According to G0W0 with the Bethe-Salpeter equation (from r2SCAN), HfKO$_{4}$Rb [P2$_{1}$/c] has a theoretical optical energy gap from BSE on top of G0W0 of 3.87 eV, an energy of the lowest-lying direct excitonic state at the G₀W₀+BSE level of 3.91 eV and a theoretical binding energy of the exciton associated with the optical gap of 3.03 eV.
At the G0W0 with the Bethe-Salpeter equation (from r2SCAN) level, Cs$_{2}$K$_{5}$SbTe$_{2}$ [I4/mmm] shows a theoretical optical energy gap from BSE on top of G0W0 of 2.11 eV, an energy of the lowest-lying direct excitonic state at the G₀W₀+BSE level of 2.11 eV and a theoretical binding energy of the exciton associated with the optical gap of 0.19 eV.
According to G0W0 with the Bethe-Salpeter equation (from r2SCAN), F$_{5}$KO$_{4}$W$_{2}$ [P2/c] (remark: estimated for the indirect exciton, with the direct one at 4.20 eV) has a theoretical optical energy gap from BSE on top of G0W0 of 3.17 eV.
Measurements on AlN (2H, P63mc) find a band gap of 6.2 eV (direct). At the G0W0 with the Bethe-Salpeter equation (from r2SCAN) level, aluminum nitride [Pm$\bar{3}$n] shows a theoretical optical energy gap from BSE on top of G0W0 of 4.44 eV, an energy of the lowest-lying direct excitonic state at the G₀W₀+BSE level of 4.44 eV and a theoretical binding energy of the exciton associated with the optical gap of 0.30 eV.
According to G0W0 with the Bethe-Salpeter equation (from r2SCAN), zinc metasilicate ilmenite (remark: estimated for the indirect exciton, with the direct one at 6.73 eV) has a theoretical optical energy gap from BSE on top of G0W0 of 6.52 eV.
According to G0W0 with the Bethe-Salpeter equation (from r2SCAN), Sr2Bi2O5 [Pnma] has a theoretical optical energy gap from BSE on top of G0W0 of 3.36 eV, an energy of the lowest-lying direct excitonic state at the G₀W₀+BSE level of 3.42 eV and a theoretical binding energy of the exciton associated with the optical gap of 0.62 eV.
At the G0W0 with the Wannier-Mott model (from r2SCAN) level, Al$_{2}$InP$_{3}$ [Cmc2$_{1}$] (remark: estimated for the indirect exciton, with the direct one at 2.97 eV, and with the binding by the Wannier-Mott model) shows a theoretical optical energy gap from BSE on top of G0W0 of 2.76 eV.
At the G0W0 with the Wannier-Mott model (from r2SCAN) level, HfO$_{6}$Pb$_{2}$ [Pbcn] (remark: with the binding by the Wannier-Mott model) shows a theoretical optical energy gap from BSE on top of G0W0 of 1.99 eV and an energy of the lowest-lying direct excitonic state at the G₀W₀+BSE level of 1.99 eV.
As measured, MgSb2O6 (P42/mnm) has an optical gap of 4.05 eV (the middle of three measurements from 3.86 to 4.3 eV, at an unstated temperature). According to G0W0 with the Bethe-Salpeter equation (from r2SCAN), magnesium antimonate [P4$_{2}$/mnm] has a theoretical optical energy gap from BSE on top of G0W0 of 3.70 eV, an energy of the lowest-lying direct excitonic state at the G₀W₀+BSE level of 3.70 eV and a theoretical binding energy of the exciton associated with the optical gap of 0.29 eV.
At the G0W0 with the Wannier-Mott model (from r2SCAN) level, ordered Mg$_{0.5}$Hg$_{0.5}$Te [P$\bar{4}$m2] (remark: with the binding by the Wannier-Mott model) shows a theoretical optical energy gap from BSE on top of G0W0 of 1.68 eV and an energy of the lowest-lying direct excitonic state at the G₀W₀+BSE level of 1.68 eV.
According to G0W0 with the Bethe-Salpeter equation (from r2SCAN), AuLi$_{5}$O$_{4}$ [C2/m] has a theoretical optical energy gap from BSE on top of G0W0 of 2.82 eV, an energy of the lowest-lying direct excitonic state at the G₀W₀+BSE level of 2.86 eV and a theoretical binding energy of the exciton associated with the optical gap of 1.96 eV.
In experiments on CaS (Fm-3m), the band gap is 4.41 eV. According to G0W0 with the Bethe-Salpeter equation (from r2SCAN), rock-salt calcium sulphide [Fm$\bar{3}$m] (remark: estimated for the indirect exciton, with the direct one at 5.03 eV) has a theoretical optical energy gap from BSE on top of G0W0 of 4.13 eV.